dithallium tritelluride (Pnma); DFT (r2SCAN); calculated band gap: 0.49 eV; vs experimental value: Tl2Te3 (C2/c): band gap 0.68 eV
SrBi2Ta2O9 (I4/mmm); DFT (r2SCAN); V/N: 13.4 Å³ per atom; vs experimental value: volume 13.85 Å³/atom (diffraction)
PbMgF₄ (Cmc2₁), wavelength: 1064; at 1064 nm, r²SCAN carried to HSE06's gap by Miller's rule; effective nonlinear optical coefficient at 1064 nm maximized over phase-matching directions: 0.31 pm/V; nonlinear optical figure of merit d²/n³ for phase matching at 1064 nm: 0.02 pm²/V²; d_powder(1064 nm): 0.27 pm/V; largest nonlinear optical coefficient d at 1064 nm with all waves polarised in the same direction: 0.35 pm/V
Br₃Cl (Pma2); r²SCAN+D4; E_f: -0.04 eV/atom
CaMgCu₃Zn (P6̄m2); r²SCAN, from the Fermi surface; ⟨ωp⟩: 6.42 eV
TaVH4 (R-3m); DFT (r2SCAN); maximum local magnetic moment: 1.26 μ_B; spontaneous magnetization: 0.00 T; absolute DOS spin polarization at EF: 0.0 %; energy by which FM order is favored over the best competing order: -93 meV per magnetic atom
YBi(BO₃)₂ (R32); DFT (r2SCAN); magnetic moment per atom: 0.00 Bohr magnetons per atom
SrPdN (P4₂/mmc); linear response in PBEsol; λe-ph: 0.09
Ti₂CH (P3m1); isotropic Eliashberg theory in PBEsol; superconducting transition temperature from isotropic Eliashberg theory: 0.2 K
PdBi₂ (Fm3̄m); DFT (PBEsol); resistivity of a square wire of width 8 nm at 300 K: 21.5 μΩ cm
BaH₂S₂ (Cmc2₁); DFT (r2SCAN); optical dielectric constant: 3.57
NbMo₂Ga (P4₂/mmc); DFT (r2SCAN); V/N: 15.7 Å³ per atom
B2 LuIr (Pm3̄m); DFT (r2SCAN); planar-surface αs: 34 %; localized surface plasmon resonance quality factor −ε1/ε2 at 633 nm: 1.10; R at 633 nm: 71 %; visible light transmittance of a film 10 nm thick: 46 %; difference in reflectivity between polarization directions at a wavelength of 633 nm: 0 points; ratio of the second-largest to the largest principal plasma energy: 1
niobium diphosphide (C2/m); PBEsol, fully quasi-harmonic; mean linear thermal expansion coefficient at 300 K (full QHA, PBEsol): 5.3 ppm/°C
RbKAu (Pnma); DFT (r2SCAN); V/N: 40.7 Å³ per atom
LiPdIn₄ (Pmma); DFT (r2SCAN); magnetic moment per atom: 0.00 Bohr magnetons per atom
dipotassium dimolybdate (P2₁/c); DFT (r2SCAN); V/N: 14.6 Å³ per atom; vs experimental value: K2Mo2O7 (P-1): volume 15.79 Å³/atom (diffraction)
Bi₂Mg₂Te₅ (P3̄m1); rev-vdW-DF2; E_f: -0.50 eV/atom
Sc₂H₃ (Pn3̄m); DFT (PBEsol); density: 2.95 g/cc; density of states at the Fermi level: 0.43 per eV per atom
AgAuBr₂ (C2/m); DFT (r2SCAN); effective hole mass mh* along the direction of largest mass: 1.22 m_0; vertical energy spacing from the valence band edge to the next band below: 0.72 eV; minimum CB to CB+1 separation ΔE_min around the CBM: 1.48 eV; minimum splitting between the top two valence bands near the VBM: 0.65 eV; mean intralayer effective mass of holes with the r²SCAN functional: 0.58 m_0
ThHgPb (P4/nmm); DFT (PBEsol); E_f: -0.21 eV/atom
Tl₂LuPtTe₄ (R3̄m); rev-vdW-DF2; density: 8.82 g/cc; energy relative to competing phases: 94 meV atom⁻¹; density of states at the Fermi level: 0.64 per eV per atom
CaGa₂Br₅Cl (P2₁2₁2₁); DFT (r2SCAN); energy relative to competing phases: 15 meV atom⁻¹; cohesive energy (E_coh): 3.15 eV/atom
pyrite-type silicon diphosphide (Pa3̄); hybrid DFT (HSE06); density: 3.24 g/cc